compound  space group  system  measured  functional  result
BeMn  Pm-3m  -  -  r2SCAN  net moment 1.39 μB per atom
TlOs2Mn4Te2  I4/mmm  -  -  r2SCAN  net moment 0.00 μB per atom
BaZn(CO3)2  R-3c  -  -  HSE06  calculated least direct gap 5.93 eV
BaAl(BO3)F2  P-62c  -  BaAl(BO3)F2 (P63/m): volume 12.12 Å³/atom (diffraction)  r2SCAN  volume 12.1 Å³ per atom
SrTcO3  Pnma  transition: Néel  SrTcO3 (Pm-3m): Néel temperature 1023 K  r2SCAN linear response, Monte Carlo  Néel temperature by linear response 791 K
Fe2Co5Cs3Se10  I-4m2  -  -  r2SCAN  density 5.13 g/cm³; energy above competing phases 89 meV/atom; cohesive energy 3.61 eV/atom; states at Fermi level 0.20 per eV per atom
PtFe6MnN2  P4/mmm  -  -  r2SCAN  strain at the best match to Si(001) that keeps its symmetry 0.4 %; smallest cell that fits Si(001) within 2% 15 Å²; strain at the best simple match to Si(001) that keeps its symmetry 0.4 %; strain at the best simple match to Si(001) 0.4 %
Fe2SrAs2  I4/mmm  -  ordered moment 0.94 μB (for Fe)  PBE  largest atomic moment 1.86 μB; magnetisation 0.00 T; size of the spin polarisation at Fermi level 0.0 %; lead of parallel spins over the best other order -63 meV per magnetic atom